SnGeBi2Te5 [P1, no. 1], P1 ordering, 56% unlike pairs by HSE (remark: doubtful: the k-points may have missed a band edge, or a crossing of bands) → theoretical band gap 0.57 eV
zircon-type yttrium arsenate [I4_1/amd, no. 141], +1.6% [100] uniaxial strain, lateral dimensions fixed by PBE0@PBE → theoretical band gap 6.32 eV
silicon carbide [P3m1, no. 156], uniaxial [0001] strain of +3% by HSE06@PBE → theoretical band gap 2.57 eV [experiment: unstrained SiC (4H, P63mc): band gap 3.2 eV (300 K)]
AlInSe3 [Cm, no. 8] by HSEsol → theoretical band gap 1.04 eV
GaIn3N4 [Pm-3m, no. 221] by r²SCAN → theoretical band gap 0.00 eV
FeCo [Imma, no. 74] by GGA-PBE → theoretical band gap 0.00 eV [experiment: FeCo (phase not stated): band gap 0 eV (metallic, no gap)]
VFeBa2O6 [Pmm2, no. 25], -2.4% [100] uniaxial strain, lateral dimensions fixed by LDA → theoretical band gap 0.00 eV
Cd5HgSTe5 [Cm] by PBE0@PBE → theoretical band gap 1.75 eV
MnVSr3O8 [R3m, no. 160], +3% biaxial strain parallel to (0001) by HSE → theoretical band gap 3.42 eV
rock-salt NaBr [Fm-3m], -1.2% biaxial strain in the (001) plane by HSE06@PBE → theoretical band gap 5.36 eV [experiment: unstrained NaBr (NaCl structure, Fm-3m): band gap 7.5 eV (approximate value)]
Na2MoO4 [Fd-3m] by HSE06@PBE → theoretical band gap 6.34 eV [experiment: optical gap 4.57 eV (absorption edge from [F(R)hv]^2 plot, UV-Vis diffuse reflectance)]
NaNO3 [R3m] by GGA-PBEsol → theoretical band gap 2.55 eV
AlB3N4 [Imm2] by WC → theoretical band gap 2.49 eV
Ni2CoPtGe2Si2 [Pm, no. 6], -0.5% biaxial strain parallel to (010) by GGA-PBEsol → theoretical band gap 0.00 eV
AlInSc2N4 [R-3m, no. 166], +2.4% biaxial strain parallel to (0001) by GGA-PBEsol → theoretical band gap 1.29 eV
CdZn3O4 [Cm], +2% uniaxial strain along [100] by HSE06@PBE → theoretical band gap 1.85 eV [experiment: CdZn3O4 (alloy, P63mc): band gap 2.46 eV (film, near-band-edge luminescence)]
GeSiC2 [P-6m2, no. 187], P = 4 GPa by mBJ → theoretical band gap 0.25 eV
titanium dioxide [I4/m, no. 87] by HSE03 → theoretical band gap 2.79 eV [experiment: TiO2 (phase not stated): band gap 3.05 eV (above 800 K)]
AlAuLu2Se5 [P3m1, no. 156] by TPSS → theoretical band gap 0.00 eV
Ge2SeTe [R-3m, no. 166] by HSE06@PBE → theoretical band gap 0.44 eV
GeSi3C4 [P3m1, no. 156], with the lattice vectors of PbSi3C4 by HSE → theoretical band gap 2.85 eV
Al2GaAsSb2 [Pm, no. 6], under +0.75% shear between [010] and [100] by GW (G0W0@PBEsol) → theoretical band gap 0.99 eV
GeS [R3m], +1% uniaxial strain along [0001] by GLLB-SC → theoretical band gap 0.47 eV [experiment: unstrained GeS (Pnma): band gap 1.65 eV]
Al7ScN8 [Pm, no. 6] by GGA-PBE → theoretical band gap 3.83 eV
HgCd4Se5 [I-4, no. 82] by r²SCAN → theoretical band gap 0.74 eV
AgLiCl2 [R-3m, no. 166] by PBE0@PBE → theoretical band gap 4.84 eV
MgSnO2 [P2_1/m, no. 11], -0.5% biaxial strain parallel to (001) by PBE+D3(BJ) → theoretical band gap 1.67 eV
calcium orthostannate [Pbam, no. 55] by HSE06@PBE → theoretical band gap 4.28 eV [experiment: band gap 5.05 eV]
PbCuLiN2 [P-4m2, no. 115] by PW91 → theoretical band gap 0.00 eV
Au3TlS2 [C2/m, no. 12] by r²SCAN → theoretical band gap 0.89 eV
body-centered tetragonal zinc oxide by HSE06@PBE → theoretical band gap 2.57 eV [experiment: ZnO (adamantine, P63mc): band gap 3.3 eV (300 K)]
Os2RbO6 β-pyrochlore by HSE → theoretical band gap 0.00 eV [experiment: band gap 0 eV (a metal, no gap)]